Crystal & Symmetry & Functional & Result & experimental value \\
\hline
wurtzite indium antimonide & P6$_3$mc, hexagonal & DFT (r2SCAN) & lattice constant a 4.624 Å; lattice constant c 7.612 Å; density 5.574 g/cm³; mean distance to the nearest neighbour 2.837 Å; mean distance from In to its 4 nearest neighbours 2.839 Å & InSb (P63mc): a = 4.571, c = 7.522 Å (nanostructure, X-ray diffraction); InSb (cubic, F-43m): density = 5.789 g/cm³ (single crystal, 298 K) \\
Nb$_2$AsP & Imm2, orthorhombic & DFT-PBE & lattice constant a 3.384 Å; lattice constant b 3.432 Å; lattice constant c 11.59 Å; density 7.197 g/cm³; mean distance to the nearest neighbour 2.565 Å; mean distance from Nb to its 6 nearest neighbours 2.590 Å & - \\